Computed values

Al3PAs2 in P3m1 / HSE06 / calculated width of the largest electronic gap close to EF 2.120 eV / calculated energy separation between the highest filled and lowest empty states 2.120 eV
CuGaI4 in I-4, Ni-for-Cu substitution, on 1 of 5 sublattice sites / PBEsol / a 6.183 Å / c-axis length 11.15 Å / ⟨d⟩ from the doped site to its 4 NNs 2.522 Å / ΔV_atom/V_atom -0.039 %
B4N3As in Pmm2 / PBEsol / DOS within ~0.4 eV of EF 0.043 states/eV per atom
Ba3N in P63/mcm, Y substituting for Ba, 1 in 18 / vdW-DF-C09 (remark: doubtful: it includes the strain energy of another functional's geometry) / energy of substitution -0.58 eV
TiCrN2 in P4/mmm / PBE / DOS within ~0.2 eV of EF 0.352 states/eV per atom / Fermi velocity averaged over the Fermi surface 5.369 10⁵ m/s / spin polarisation near the Fermi level -10.56 % / largest on-site spin moment 2.152 μB
Sc2O2Se in I4/mmm, neutral Se interstitial, 25-atom cell, from the pure elements / PBE (remark: doubtful: it includes the strain energy of another functional's geometry) / ΔEf 1.13 eV
Li2TaNbO6 in R3 / SevenNet-0 (machine-learned potential) / cell volume per atom 11.0 A^3/atom
hexagonal close-packed osmium, (10-10)-oriented surface, 9.4 Å slab / rev-vdW-DF2 / work function 4.78 eV [lab value: work function = 5.34 eV (single crystal, (10-10) face)]
HfZrTiSe6 in P312, sheet, 2-layer-thick film / LDA (remark: doubtful) / DOS within ~0.2 eV of EF 0.143 states/eV per atom
rhombohedral GeSe in R3m, sheet, 1 layer / LDA (remark: doubtful) / electron affinity (EA) 3.72 eV [lab value: GeSe (Pnma): electron affinity = 4.27 eV (ionisation energy less the band gap)]
beta-indium monoselenide, Sb-for-Se substitution, on 1 of 16 sublattice sites / PBE0 (remark: doubtful) / total magnetization of the cell 0.500 μB / largest on-site spin moment 0.147 μB
BN in Fmm2, sheet, 4 layers / r²SCAN+rVV10 / ionisation energy 5.92 eV
vanadium(III) oxychloride in Pmmn, sheet, 1-layer slab / PBE+U / largest on-site spin moment 1.860 μB
wurtzite AlSb in P63mc, (11-20) surface, 10.9 Å film / HSE06@PBE / calculated band-gap energy 1.62 eV [lab value: bulk AlSb (phase not stated): band gap = 1.6 eV (indirect, approximate absorption edge, optical absorption)]
Sr3Si2Sb4 in C2/c, S substituting for Sb (next to 1 Si), 1 in 16 / r2SCAN / calculated width of the largest electronic gap close to EF 0.770 eV / calculated energy separation between the highest filled and lowest empty states 0.000 eV
Na7W in Pm-3 / PBE+rVV10L (remark: doubtful) / DOS within ~0.4 eV of EF 1.220 states/eV per atom
CoWP in Pnma, (010)-oriented surface, 3.8 Å slab / PBE / work function 4.53 eV
MgCuAs in P4/nmm, Ni substituting for Cu, 1 in 8 / LDA (remark: doubtful: it includes the strain energy of another functional's geometry) / energy of substitution -0.47 eV
ordered PtGe0.125Si0.875 in Pm / r2SCAN / formation energy per atom -0.66 eV per atom
BaAlBO3F2 in P-62c, La-for-Ba substitution, 16.7% La-doped / r2SCAN / a 4.880 Å / c-axis length 9.315 Å / ⟨d⟩ from the doped site to its 12 NNs 2.855 Å / ΔV_atom/V_atom -0.681 %
MoSSe in P-6m2, neutral S-on-Mo antisite defect (next to 6 Se), 24 atoms per supercell, pure elements as reference / r²SCAN+D3(BJ) / ΔEf 5.51 eV
HgZnSeTe in P3m1, (11-20)-oriented surface, 8.5 Å slab / PBEsol / surface energy per unit area 0.09 J/m2
Ga2NP in P3m1, S substituting for N, 1 in 9 / PBE / DOS within ~0.4 eV of EF 0.060 states/eV per atom
AgCu2Sn in P21/m, (010) surface, 6.5 Å film / LDA / surface energy per unit area 1.07 J/m2
ordered W0.5Mo0.5N in Pnnm, (100)-oriented surface, 7.3 Å slab / PBEsol (remark: doubtful: it includes the strain energy of another functional's geometry) / surface energy per unit area 2.47 J/m2
cobalt in Fm-3m, (111)-oriented surface, 10.1 Å slab / RPBE / surface energy per unit area 1.90 J/m2 [lab value: Co (Fm-3m): mean surface energy = 1.95 J/m² (solid at melting point)]
tetragonal strontium stannate / LDA / calculated band-gap energy 1.74 eV [lab value: SrSnO3 (orthorhombic perovskite, Pnma): band gap = 4.27 eV (indirect)]
InBNSb in P3m1 / rev-vdW-DF2 (remark: without LO-TO splitting) / highest-frequency Γ mode without LO–TO splitting 824 cm⁻¹
TiTaN2 in P-3m1, (10-10) surface, 10.2 Å film / PET-OMat-S (machine-learned potential) / surface energy per unit area 1.57 J/m2
Ge3Si in Cm / SevenNet-l3i5 (machine-learned potential) / cell volume per atom 22.8 A^3/atom
TiMoN2 in P-3m1 / revPBE (remark: doubtful: it includes the strain energy of another functional's geometry) / formation energy per atom -0.79 eV per atom
GeSi2N4 in Pm, Al-for-Si substitution (site 1 of 4), on 1 of 8 sublattice sites / HSE06 (remark: doubtful) / total magnetization of the cell 1 μB